Computed values

| Crystal | Symmetry | System | Method | Remark | Result | experiment |
|---|---|---|---|---|---|---|
| Al1 Cr1 O3 | R-3 | temperature: 300 | HSE06 | without scattering by spins | largest principal value of the lattice thermal conductivity tensor at 300 K (HSE06, phonon BTE) 34.11 W m⁻¹ K⁻¹; κL,avg (300 K, isotopically pure, BTE, HSE06) 33.24 W m⁻¹ K⁻¹; aa component of the lattice thermal conductivity tensor at 300 K (phonon Boltzmann equation, DFT-HSE06) 32.46 W m⁻¹ K⁻¹; lattice thermal conductivity along the b axis at 300 K from the Boltzmann transport equation with HSE06 32.46 W m⁻¹ K⁻¹; lattice thermal conductivity along the c axis at 300 K (BTE, HSE06) 34.11 W m⁻¹ K⁻¹ | - |
| Ba3 Ge1 O1 | Pnma | temperature: 300 | HSE06 | - | largest principal value of the lattice thermal conductivity tensor at 300 K (HSE06, phonon BTE) 1.12 W m⁻¹ K⁻¹; κL,avg (300 K, isotopically pure, BTE, HSE06) 1.09 W m⁻¹ K⁻¹; relative contribution of four-phonon processes to the scattering of heat-carrying modes at 300 K, from the Boltzmann transport equation with HSE06 11.6 %; phonon mean free path at which the normalized cumulative κL reaches 0.5 (BTE with HSE06, T = 300 K) 8.8 nm; aa component of the lattice thermal conductivity tensor at 300 K (phonon Boltzmann equation, DFT-HSE06) 1.03 W m⁻¹ K⁻¹; lattice thermal conductivity along the b axis at 300 K from the Boltzmann transport equation with HSE06 1.10 W m⁻¹ K⁻¹ | thermal conductivity = 0.77 W/(m K) (polycrystal, 80.4% dense, 300 K, less the electrons' part, laser flash) |
| As4 Ru1 | C2/m | temperature: 300 | HSE06 | - | largest principal value of the lattice thermal conductivity tensor at 300 K (HSE06, phonon BTE) 40.14 W m⁻¹ K⁻¹; κL,avg (300 K, isotopically pure, BTE, HSE06) 32.79 W m⁻¹ K⁻¹; relative contribution of four-phonon processes to the scattering of heat-carrying modes at 300 K, from the Boltzmann transport equation with HSE06 3.7 %; phonon mean free path at which the normalized cumulative κL reaches 0.5 (BTE with HSE06, T = 300 K) 99.4 nm; aa component of the lattice thermal conductivity tensor at 300 K (phonon Boltzmann equation, DFT-HSE06) 31.77 W m⁻¹ K⁻¹; lattice thermal conductivity along the b axis at 300 K from the Boltzmann transport equation with HSE06 40.14 W m⁻¹ K⁻¹ | - |
| Fe1 Mg3 O4 | C2/m | temperature: 300 | HSE06 | without scattering by spins | largest principal value of the lattice thermal conductivity tensor at 300 K (HSE06, phonon BTE) 21.19 W m⁻¹ K⁻¹; κL,avg (300 K, isotopically pure, BTE, HSE06) 18.81 W m⁻¹ K⁻¹; aa component of the lattice thermal conductivity tensor at 300 K (phonon Boltzmann equation, DFT-HSE06) 18.87 W m⁻¹ K⁻¹; lattice thermal conductivity along the b axis at 300 K from the Boltzmann transport equation with HSE06 15.57 W m⁻¹ K⁻¹; lattice thermal conductivity along the c axis at 300 K (BTE, HSE06) 20.02 W m⁻¹ K⁻¹ | - |
| Cs2 Te3 | Cmc21 | - | HSE06 | - | largest principal value of the lattice thermal conductivity tensor at 300 K (HSE06, phonon BTE) 0.29 W m⁻¹ K⁻¹ | - |
| VOCl | Pmmn | temperature: 300 | HSE06+D3 | without scattering by spins | largest principal value of the lattice thermal conductivity tensor at 300 K (HSE06, phonon BTE) 26.75 W m⁻¹ K⁻¹; κL,avg (300 K, isotopically pure, BTE, HSE06) 18.00 W m⁻¹ K⁻¹; aa component of the lattice thermal conductivity tensor at 300 K (phonon Boltzmann equation, DFT-HSE06) 26.75 W m⁻¹ K⁻¹; lattice thermal conductivity along the b axis at 300 K from the Boltzmann transport equation with HSE06 23.80 W m⁻¹ K⁻¹; lattice thermal conductivity along the c axis at 300 K (BTE, HSE06) 2.46 W m⁻¹ K⁻¹ | - |
| Lu2 O6 U1 | Immm | temperature: 300 | HSE06 | - | largest principal value of the lattice thermal conductivity tensor at 300 K (HSE06, phonon BTE) 6.97 W m⁻¹ K⁻¹; κL,avg (300 K, isotopically pure, BTE, HSE06) 6.57 W m⁻¹ K⁻¹; relative contribution of four-phonon processes to the scattering of heat-carrying modes at 300 K, from the Boltzmann transport equation with HSE06 6.6 %; phonon mean free path at which the normalized cumulative κL reaches 0.5 (BTE with HSE06, T = 300 K) 15.5 nm; aa component of the lattice thermal conductivity tensor at 300 K (phonon Boltzmann equation, DFT-HSE06) 6.23 W m⁻¹ K⁻¹; lattice thermal conductivity along the b axis at 300 K from the Boltzmann transport equation with HSE06 6.97 W m⁻¹ K⁻¹ | - |
| Li4Fe(As3O9)2·4H2O | P-1 | temperature: 300 | HSE06 | without scattering by spins | largest principal value of the lattice thermal conductivity tensor at 300 K (HSE06, phonon BTE) 1.26 W m⁻¹ K⁻¹; κL,avg (300 K, isotopically pure, BTE, HSE06) 1.14 W m⁻¹ K⁻¹; aa component of the lattice thermal conductivity tensor at 300 K (phonon Boltzmann equation, DFT-HSE06) 1.07 W m⁻¹ K⁻¹; lattice thermal conductivity along the b axis at 300 K from the Boltzmann transport equation with HSE06 1.20 W m⁻¹ K⁻¹; lattice thermal conductivity along the c axis at 300 K (BTE, HSE06) 1.11 W m⁻¹ K⁻¹ | - |